Calculated properties

Compound	Symmetry	Functional	Result	measured
HgBO2	P21/c	r2SCAN+rVV10	ρ 7.48 g/cm^3; decomposition energy (negative if stable) 18 meV atom⁻¹; energy of cohesion 4.92 eV atom⁻¹	-
O3-lithium chromium oxide	-	GGA-PBE	atomic volume 8.8 Å3/atom	volume 8.76 Å³/atom (diffraction)